When ordered Cd0.25Zn0.75Se0.25Te0.75 (Pmm2) is calculated with RPBE, the volume is 31.9 Å3/atom. Experiment gives unstrained Mn3AgN (Pm-3m) an ordered moment of 3.1 μB (for Mn). We ran DFT-PBE on Mn3AgN (P-4m2) (-1.5% biaxial strain in the (001) plane, other dimensions held) and found that its density of states N(E) averaged over approximately E_F ± 0.4 eV is 0.816 states/eV per atom, its max. atomic spin moment m_s is 3.076 μB, its energy difference ΔE with respect to the unstrained lattice is 5.465 meV per atom and its mean in-plane stress (negative in compression) is -4.476 GPa. When HgBiAlTe4 (I-4) is calculated with HSE06@PBE, the theoretical VBM–CBM gap is 0.48 eV. When Ti3W3Al2C4 (P-3m1) (-1.5% biaxial strain in the (10-10) plane) is calculated with PET-MAD-S 1.6 (machine-learned potential), the energy difference ΔE with respect to the unstrained lattice is 6.618 meV per atom and the mean in-plane stress (negative in compression) is -5.784 GPa. We ran PET-MAD-S 1.6 (machine-learned potential) on HfTaVC3 (C2/c) and found that its lowest optical phonon frequency at Γ (imaginary shown as negative) is 72.77 cm^-1. We ran SevenNet-l3i5 (machine-learned potential) on In1 N1 O4 (P3221) (remark: without LO-TO splitting) and found that its top zone-centre optical mode is 1047 cm^-1. Measurements on Mg0.5Zn0.5O (alloy, P63mc) find a band gap of 4.5 eV (film). We ran LAK on ordered Mg0.5Zn0.5O (Pm) and found that its theoretical minimum direct band gap is 2.348 eV. We ran PBE+U on Cs2CoC2O6 (Fdd2) and found that its E_f is -1.94 eV/atom. We ran r2SCAN+D3(BJ) on F1 N1 V1 (Cmmm) (remark: not the ground state) and found that its density of states N(E) averaged over approximately E_F ± 0.2 eV is 0.132 states/eV per atom, its spin polarisation near the Fermi level is 100 % and its max. atomic spin moment m_s is 1.191 μB. We ran PBE+D3(BJ) on ordered In0.5Ga0.5Se (P-6m2) and found that its lowest optical phonon frequency at Γ (imaginary shown as negative) is 23.97 cm^-1. When ordered Sc0.5Al0.5N (P3m1) is calculated with rSCAN, the theoretical VBM–CBM gap is 3.55 eV. When Bi1 O3 Ru1 (R3c) (+1.6% biaxial strain in the (0001) plane) is calculated with DFT-PBE, the a is 5.889 Å, the unit-cell parameter c is 12.48 Å, the theoretical density is 9.516 g/cm^3, the average nearest-neighbor distance ⟨d_NN⟩ is 2.145 Å, the shortest O–neighbor distance in the first coordination shell is 2.080 Å and the longest O bond length in the first coordination shell is 2.097 Å. When MgPbO2 (P4mm) is calculated with MS2 (remark: doubtful: it includes the strain energy of another functional's geometry), the E_f is -1.80 eV/atom. As measured, unstrained Au5Sn (R32) has a volume of 17.88 Å³/atom (diffraction). When Au5Sn (R32) (-4.5% uniaxial strain along [1-100]) is calculated with DFT-PBE, the volume is 18.8 Å3/atom. We ran TPSS on Al1 B1 P2 (P-6m2) and found that its theoretical minimum direct band gap is 1.029 eV. We ran hybrid DFT (HSE06) on TiSnO4 (Cmmm) and found that its theoretical minimum direct band gap is 3.240 eV.